Task: estimate the PET-OMAD-S+D3(BJ) (machine-learned potential) result for CsRbBr2 [R-3m] (at 3 GPa).
Answer: volume per atom 35.4 Å^3/atom

When unstrained BaTiO3 (R3m) is measured, the volume is 12.83 Å³/atom (diffraction).
Q: What does PBEsol give for rhombohedral barium titanate (+1% biaxial strain in the (10-10) plane)?
A: The volume per atom is 12.9 Å^3/atom.

Q: What does vdW-DF3-opt2 give for Sn₂Ge₇Si₃ [P3m1]?
A: The volume per atom is 24.3 Å^3/atom.

Task: estimate the rVV10+U result for ordered HgSe₀.₅S₀.₂₅Te₀.₂₅ [Pm].
Answer: volume per atom 31.8 Å^3/atom

Task: estimate the SCAN result for TaSi [P6̄m2].
Answer: volume per atom 15.6 Å^3/atom

Experiment gives unstrained AlN (P63mc) a volume of 10.43 Å³/atom (diffraction).
Q: What does MEAM (force field) give for wurtzite AlN [P63mc] (+1% uniaxial strain along [0001])?
A: The volume per atom is 10.5 Å^3/atom.

Q: What does LDA give for PbSbO₂Br [P2₁/m]?
A: The volume per atom is 21.2 Å^3/atom.

Task: estimate the r2SCAN+D4 result for ZnO [P63mc] (+1% biaxial strain in the (11-20) plane).
Answer: volume per atom 11.8 Å^3/atom

Task: estimate the HSE06 result for Cu₂InAuSn₂ [P4̄m2].
Answer: volume per atom 20.4 Å^3/atom

Task: estimate the PBEsol result for K₂YO₆I [Fm3̄m] (+2% biaxial strain in the (001) plane).
Answer: volume per atom 14.3 Å^3/atom

Task: estimate the PET-OMat-S (machine-learned potential) result for NaCaLaF₆ [P3] (-2% biaxial strain in the (0001) plane).
Answer: volume per atom 13.4 Å^3/atom

Q: What does HSEsol give for Pt₂Fe₇ [P3̄1m] (remark: doubtful: the cells may be in different spin or electronic states, so their differences needn't come from the stated change)?
A: The volume per atom is 13.0 Å^3/atom.

Task: estimate the r²SCAN result for Cd3Hg2Se4Te [Cm].
Answer: volume per atom 30.3 Å^3/atom

Measurements on unstrained SiC (27-layer polytype, R3m) find a volume of 10.34 Å³/atom (diffraction).
Task: estimate the r²SCAN result for SiC (silicon carbide) [P3m1] (+1.5% biaxial strain in the (11-20) plane).
Answer: volume per atom 10.6 Å^3/atom

Q: What does PBEsol give for Li3SbSe3S [Cm]?
A: The volume per atom is 23.8 Å^3/atom.

Measurements on unstrained CuAlS2 (I-42d) find a volume of 18.57 Å³/atom (diffraction).
Task: estimate the PET-OMAD-S (machine-learned potential) result for chalcopyrite copper aluminum disulfide [I4̄2d] (-3% biaxial strain in the (110) plane).
Answer: volume per atom 17.5 Å^3/atom

When OsO4 (C2) at ambient pressure is measured, the volume is 16.43 Å³/atom (diffraction).
Q: What does HSE06+D3 give for OsO₄ (osmium tetroxide) [I4̄2m] (at 2 GPa)?
A: The volume per atom is 15.1 Å^3/atom.

Task: estimate the MACE-MPA-0+D3(BJ) (machine-learned potential) result for CCl₂F₂ (dichlorodifluoromethane) [Fdd2] (remark: doubtful: it relaxed to a cell whose proportions differ from the given one's by over 8%).
Answer: volume per atom 20.4 Å^3/atom

Experiment gives CdGa2Se4 (I-4) a volume of 25.28 Å³/atom (diffraction).
Q: What does PET-MAD-S 1.6 (machine-learned potential) give for CdGa₂Se₄ (cadmium gallium selenide) [P4̄2m]?
A: The volume per atom is 26.0 Å^3/atom.

Q: What does r²SCAN give for RbHS [Cmcm] (at 3 GPa, started as Cmcm)?
A: The volume per atom is 21.6 Å^3/atom.

Task: estimate the PET-MAD-S 1.6 (machine-learned potential) result for SbGa₃Se₄S₂ [Cm].
Answer: volume per atom 26.2 Å^3/atom

Task: estimate the AM05 result for B8 barium oxide (+2% biaxial strain in the (10-10) plane).
Answer: volume per atom 20.7 Å^3/atom

Task: estimate the HSE06 result for TaNb3Mo4 [Pmmm] (-0.8% uniaxial strain along [010]).
Answer: volume per atom 16.4 Å^3/atom

In experiments on BP (F-43m), the volume is 11.68 Å³/atom (diffraction).
Q: What does PBEsol give for zincblende boron phosphide [F4̄3m]?
A: The volume per atom is 11.6 Å^3/atom.

Experiment gives ZnAu3 (Cmce) a volume of 16.26 Å³/atom (diffraction).
Q: What does HSE06 give for ZnAu₃ [Pm3̄m]?
A: The volume per atom is 16.8 Å^3/atom.

Experiment gives MgLa2TiO6 (P21/c) a volume of 12.10 Å³/atom (diffraction).
Q: What does r²SCAN give for MgLa₂TiO₆ [C2/m]?
A: The volume per atom is 12.2 Å^3/atom.

Experimentally, CaMgAsO4F (C2/c) at ambient pressure has a volume of 12.11 Å³/atom (diffraction).
Q: What does rMS-RPBEl give for tilasite (CaMgAsO₄F) (at 12 GPa)?
A: The volume per atom is 11.5 Å^3/atom.

Task: estimate the r²SCAN result for K₆O₂S [P3̄1m] (at 6 GPa).
Answer: volume per atom 22.7 Å^3/atom

Q: What does r2SCAN+SOC give for NbWMo₄ [P1̄]?
A: The volume per atom is 16.0 Å^3/atom.

Q: What does r²SCAN give for Ti₂Ta₄N₃ [Cm]?
A: The volume per atom is 12.9 Å^3/atom.

Task: estimate the HSE06 result for MgPb₄Te₃SSe [Cm].
Answer: volume per atom 30.3 Å^3/atom

Q: What does HSE06 give for Mo4CuAl3 [P3m1]?
A: The volume per atom is 15.1 Å^3/atom.